At the DFT-PBEsol level, SZO (SrZrO3) [Imma] (remark: doubtful: it includes the strain energy of another functional's geometry) shows a ΔEf of -3.4 eV atom⁻¹. In the lab, SrZrO3 (orthorhombic perovskite, Pnma) shows a formation enthalpy of -1768 kJ/mol (powder, 298.15 K, emf third-law analysis combined with binary oxide data). According to SevenNet-l3i5+D3(BJ) (machine-learned potential), AlSe [C2/m] has a ΔEf of -0.6 eV atom⁻¹. At the PBE+D3 level, PbSiO3 [Cm] (remark: doubtful: it includes the strain energy of another functional's geometry) shows a ΔEf of -1.8 eV atom⁻¹. In the lab, PbSiO3 (phase not stated) shows a formation enthalpy of -1150.5 kJ/mol (298 K). At the DFT-PBEsol level, MoZr3C4 [C2/m] shows a ΔEf of -0.7 eV atom⁻¹. According to PBE+D3(BJ), Janus SnSSe [P3m1] has a ΔEf of -0.4 eV atom⁻¹. According to DFT-PBE, NbHf2CN2 [Pmm2] (remark: doubtful: it includes the strain energy of another functional's geometry) has a ΔEf of -1.3 eV atom⁻¹. At the DFT (r2SCAN) level, KP2 [Fd-3m] (remark: doubtful) shows a ΔEf of 0.1 eV atom⁻¹. At the PET-MAD-S 1.6 (machine-learned potential) level, Ru2NbTi [Fm-3m] shows a ΔEf of -0.6 eV atom⁻¹. At the MACE-MPA-0 (machine-learned potential) level, Ga2AsCl [Pmn21] (remark: doubtful: it relaxed to a cell whose proportions differ from the given one's by over 8%) shows a ΔEf of -0.4 eV atom⁻¹. At the DFT (LDA) level, InAl2GaO6 [R3] (remark: doubtful: it includes the strain energy of another functional's geometry) shows a ΔEf of -2.6 eV atom⁻¹. At the DFT (LDA) level, Zr2HfN3 [I4/mmm] (remark: doubtful: it includes the strain energy of another functional's geometry) shows a ΔEf of -2.2 eV atom⁻¹. At the DFT-PBE level, Al8P7Sb [Cm] shows a ΔEf of -0.5 eV atom⁻¹. According to DFT-PBEsol, rock-salt barium oxide (remark: doubtful: it includes the strain energy of another functional's geometry) has a ΔEf of -2.5 eV atom⁻¹. In the lab, it shows a formation enthalpy of -548 kJ/mol, or -2.84 eV/atom (298.15 K). At the PET-OMat-S (machine-learned potential) level, CsRb2Ga9 [I-4m2] shows a ΔEf of -0.2 eV atom⁻¹. According to DFT-PBE, NiPdGeSi [Pmc21] (remark: doubtful: it includes the strain energy of another functional's geometry) has a ΔEf of -0.4 eV atom⁻¹. According to DFT-PBE, HfGa2-type Al2Ti has a ΔEf of -0.4 eV atom⁻¹. At the PBE+D3(BJ) level, W2NbS5Se [Cm] shows a ΔEf of -1.0 eV atom⁻¹. According to PBEsol+D3(BJ), SnGeO4 [Immm] (remark: doubtful: it includes the strain energy of another functional's geometry) has a ΔEf of -1.8 eV atom⁻¹. At the DFT-PBE level, Co4Sc3LaTe4 [P-43m] shows a ΔEf of -0.7 eV atom⁻¹. At the DFT-PBE level, Au2Pd [I4/mmm] shows a ΔEf of -0.1 eV atom⁻¹. At the DFT (r2SCAN) level, PbAs2O6 [P-31m] shows a ΔEf of -1.4 eV atom⁻¹. At the r²SCAN+SOC level, LaB5C [P4mm] (remark: doubtful: it includes the strain energy of another functional's geometry) shows a ΔEf of -0.4 eV atom⁻¹. According to MACE-MPA-0 (machine-learned potential), Ta3HfO8 [I4/mmm] has a ΔEf of -2.8 eV atom⁻¹. At the vdW-DF-cx level, Y3La5O8H8 [P-4m2] (remark: doubtful: it includes the strain energy of another functional's geometry) shows a ΔEf of -2.4 eV atom⁻¹.